Simulation summary

ordered Ge0.25Si0.75 [No. 164]; HSE (remark: without LO-TO splitting); highest zone-center phonon frequency 508 cm-1; vs expt.: Ge0.25Si0.75 (diamond-type random alloy, Fd-3m): highest zone-centre phonon = 502 cm⁻¹ (film, 300 K, Raman scattering)
Au3O [No. 162]; HSEsol; volume 15.2 Å³/atom